Calculated properties

InAlP2 in P3m1, +0.8% biaxial strain in the (0001) plane by HSE06@PBE => theoretical lowest direct bandgap 2.352 eV [expt.: In0.5Al0.5P (zincblende random alloy, F-43m): smallest direct gap = 2.6 eV (film, low-temperature optical absorption)]
TiAgAl2 in P-6m2 by EAM (force field) (remark: doubtful: it relaxed to a cell whose proportions differ from the given one's by over 8%) => min. optical phonon freq. at Γ (imag. as negative) 45.47 cm⁻¹
zircon-type LuVO4 in I41/amd by PBEsol => modulus of rigidity (Hill average) 54.86 GPa, polycrystalline Young's modulus (Hill) 146.4 GPa, single-crystal elastic constant C11 268.2 GPa, single-crystal elastic constant C12 55.82 GPa, single-crystal elastic constant C13 92.88 GPa, single-crystal elastic constant C33 317.5 GPa
LaBi (lanthanum monobismuthide) in Fm-3m by PBEsol => unit-cell edge length a 6.552 angstrom, crystallographic density Dx 8.214 g/cm³, mean distance to the closest neighbouring atom 3.276 angstrom, mean separation ⟨d⟩ between bismuth and its 6 closest neighbors 3.276 angstrom [expt.: a = 6.58 Å (NaCl type)]